Computed values

compound  symmetry  case  theory  remark  calculated smallest direct gap [eV]  measured
monoclinic CaBiBS4  C2/m  2D sheet, 1-layer  HISS+SOC  -  3.509  -
β-potassium borohydride(100) slab  -  slab thickness = 7.0 Å  HISS  -  6.830  -
orthorhombic Mg2ZnS2Se(100) slab  Cmc21  slab thickness = 6.0 Å  HISS  -  4.211  -
CuPt-ordered GaP0.5As0.5(11-20) slab  R3m  slab thickness = 5.9 Å  GLLB-SC  -  1.292  GaP0.5As0.5 (alloy, F-43m): smallest direct gap = 2.04 eV (polycrystal, 1e+17 carriers per cm³, 300 K, electroreflectance)
monoclinic RbAgS3 (rubidium silver sulfide)  C2/c  (001) slab, slab thickness = 3.5 Å  DFT-LDA  -  2.225  -
orthorhombic ScSeCl  Pmmn  2D sheet, 1-layer  r2SCAN meta-GGA  -  1.901  -
orthorhombic Ga2AlN2P  Imm2  -  HSE06 hybrid DFT  -  1.158  -
orthorhombic TlPS3(110) slab  Immm  slab thickness = 5.1 Å  HSE06 hybrid DFT  -  3.061  -
hexagonal Fr2RbSb (francium rubidium antimonide)  P63/mmc  (0001) slab, slab thickness = 6.0 Å  HSE06 hybrid DFT  -  0.774  -
monoclinic CoPTe(010) slab  P21/c  slab thickness = 11.5 Å  HSE06 hybrid DFT  -  0.453  -
orthorhombic Sr2CdO3 (strontium cadmium oxide)  Immm  -  HSE06 hybrid DFT  -  3.557  -
cubic RuSeTe(001) slab  P213  slab thickness = 12.3 Å  HISS  -  1.969  -
RbSnTe2S  P-1  -  HSE06 hybrid DFT  doubtful: the cells may differ in a second way, such as a distortion that only some of them made, so their differences needn't come from the stated change  1.964  -
MgHg2S3  Cmc21  (100) surface, 12.3 Å film  r2SCAN meta-GGA  -  1.798  -
orthorhombic TeO2 (tellurium dioxide)  Ima2  -  HISS  -  4.723  TeO2 (alpha-TeO2 (paratellurite), P41212): smallest direct gap = 3.79 eV (powder, diffuse reflectance spectroscopy)
trigonal ordered In0.5Ga0.5Se  P3m1  -  HSE06@PBE  -  1.143  -
trigonal Ca2CdO3 (calcium cadmium oxide)  P-3m1  (10-10) slab, slab thickness = 11.7 Å  r2SCAN meta-GGA  -  1.177  -
hexagonal YH3O3(0001) slab  -  slab thickness = 5.2 Å  HSE12s  -  5.631  -
AgAlTe2  -  (010) film, about 9 Å thick ({110} on the underlying cubic axes)  HSE06 hybrid DFT  -  1.324  -
orthorhombic BaMg2O3 (barium magnesium oxide)  Immm  (100) slab, slab thickness = 3.5 Å  r2SCAN meta-GGA  -  2.926  -
scheelite-type lutetium orthovanadate(101) slab  I41/a  slab thickness = 4.5 Å  HSE12s  -  5.640  bulk LuVO4 (I41/amd): band gap = 3.8 eV (single crystal)
tetragonal YBiSe (yttrium bismuth selenide)  P4/nmm  (100) slab, slab thickness = 8.4 Å  DFT (PBEsol)  -  0.715  -
monoclinic Ta2W2MoS10 (tantalum tungsten molybdenum sulfide)  Cm  2D sheet, 1-layer  rVV10  -  0.305  -
orthorhombic TiCl2 (titanium dichloride)  Fmm2  2D sheet, 1-layer  HSE06+D3  -  1.631  -